C44, by material and method

### α-GaPO4
| source | value | notes |
|---|---|---|
| r2SCAN | 37.3 GPa | calculated |
| experiment | 38.01 GPa | single crystal, Brillouin scattering |
| experiment | 37.7 GPa | experiment quoted from Wallnöfer et al. |

### almandine (Fe3Al2Si3O12)
| source | value | notes |
|---|---|---|
| B3LYP | 85 GPa | calculated |
| PBEsol | 66.5 GPa | calculated |
| PBE0 | 86.4 GPa | calculated |
| LDA | 79.5 GPa | calculated |
| HSE06 | 86.3 GPa | calculated |
| experiment | 94.4 GPa | almandine garnet, single crystal, 293 K, natural garnet |

### LiBaF3 (Pm-3m)
| source | value | notes |
|---|---|---|
| PBEsol | 49.02 GPa | calculated |
| SevenNet-0+D3(BJ) (machine-learned potential) | 38.46 GPa | calculated |
| PBE+D3 | 45.42 GPa | calculated |
| r2SCAN | 51.9 GPa | calculated |
| experiment | 48.7 GPa | - |

### YbP (Fm-3m)
| source | value | notes |
|---|---|---|
| PBEsol | 26.2 GPa | calculated |
| revPBE | 24.1 GPa | calculated |
| LDA | 27.6 GPa | calculated |
| OFR2 | 28.5 GPa | calculated |
| PBE | 25 GPa | calculated |
| experiment | 62 GPa | NaCl structure, single crystal, Brillouin scattering |